BN (F-43m), +1.5% biaxial strain in the (001) plane
functional: HSE06@PBE
computed minimum direct band gap: 10.26 eV
measured: BN (hexagonal layered, P63/mmc): smallest direct gap 6.36 eV (film, 300 K, photocurrent excitation spectroscopy)

wurtzite silicon carbide, (0001) biaxial strain, ε = +1%
functional: GW (G0W0@PBE)
computed minimum direct band gap: 4.849 eV
measured: unstrained SiC (3C, F-43m): smallest direct gap 6.0 eV (298 K)

B3 zinc oxide, (001) biaxial strain, ε = -2%
functional: GW (G0W0@PBE)
computed minimum direct band gap: 1.787 eV
measured: unstrained ZnO (zinc blende, F-43m): band gap 3.27 eV

marcasite-type RuAs2 (Pnnm)
functional: PBE
computed minimum direct band gap: 0.766 eV

CuAu-ordered InGaP2 (P-4m2)
functional: mBJ
computed minimum direct band gap: 2.014 eV
measured: InGaP2 (alloy, F-43m): band gap 1.9 eV (295 K)

trigonal Al₂GaP₂As (P3m1, #156), (0001) biaxial strain, ε = +3%
functional: PBE0
computed minimum direct band gap: 2.478 eV

berndtite (tin disulfide) (P3̄m1, #164), (0001) biaxial strain, ε = +0.5%
functional: LDA
computed minimum direct band gap: 1.463 eV
measured: unstrained SnS2 (CdI2 type, P-3m1): smallest direct gap 2.88 eV (single crystal, forbidden direct transitions, optical absorption)

B1 thallium chloride
functional: GW (G0W0@PBE)
computed minimum direct band gap: 3.457 eV
measured: TlCl (Pm-3m): smallest direct gap 3.42 eV